Simulation summary

[hybrid DFT (HSE06)] WMoSe4 (space group #35): computed bandgap energy = 1.51 eV; vs experimental value: Mo0.5W0.5Se2 (monolayer, P63/mmc): optical gap 1.65 eV (monolayer, 12 K, photoluminescence)
[PET-OMat-S (machine-learned potential)] GdCoGe3 (space group #31): enthalpy of formation = -0.49 eV per atom
[mBEEF] B2 CoFe: mean density of states in a window of roughly ±0.2 eV centred on E_F = 0.396 states/eV per atom, mean Fermi speed = 5.944 10⁵ m/s, spin polarization near E_F = -34.15 %, maximum local spin moment = 3.010 μ_B; vs experimental value: ordered moment 2.9 μB (for Fe)
[DFT (PBEsol)] Ta2NbAl5 (space group #139): enthalpy of formation = -0.29 eV per atom
[DFT-LDA] γ-GaSe (space group #160), +2.4% uniaxial strain along [1-100]: mean atomic volume = 24.3 Å³ per atom; vs experimental value: unstrained GaSe (P63/mmc): volume 24.24 Å³/atom (diffraction)
[PET-OMat-S+D3(BJ) (machine-learned potential)] Xe (space group #225), started as fcc: mean atomic volume = 62.7 Å³ per atom
[hybrid DFT (HSE06)] NaPb4Ta3O12 (space group #229), on the lattice of NaBa4Ta3O12: computed direct gap E_g,dir = 3.406 eV, m_h* (harmonic average over directions) = 0.537 m0
[SG4] N2S7 (space group P-1): computed bandgap energy = 1.79 eV
[PET-OMAD-S (machine-learned potential)] KInBa2Br6 (space group R3) (remark: without LO-TO splitting): ω_max(Γ) = 130 cm^-1
[DFT (r2SCAN)] TiPt2Al (space group #225): mean atomic volume = 15.2 Å³ per atom
[HSE06@PBE] GeSi5N8 (space group #216): computed bandgap energy = 4.82 eV
[DFT (r2SCAN)] In2PAs (space group #6), +1.6% biaxial strain in the (001) plane: maximum first-shell P–neighbour separation r_max = 2.601 Å, strain along the (001) plane normal = -0.913 %
[DFT (r2SCAN)] B7P3As2Sb2 (space group R3m) (remark: doubtful: the gap is so narrow that the bands may be inverted): m_h* (harmonic average over directions) = 0.332 m0
[DFT (r2SCAN)] Ba2ScAgO4 (space group #123): compression modulus = 91 GPa
[PBEsol+DMFT] TcPdO4 (space group P21/c), +1.5% biaxial strain in the (001) plane: maximum PM-phase persistent d-shell moment = 0.577 μ_B, largest instantaneous d-electron local moment = 1.811 μ_B, quasiparticle mass enhancement = 1.546
[DFT (PBEsol)] MnCoBi3 (space group Cmmm): mean density of states in a window of roughly ±0.2 eV centred on E_F = 0.601 states/eV per atom, spin polarization near E_F = -6.78 %, maximum local spin moment = 3.660 μ_B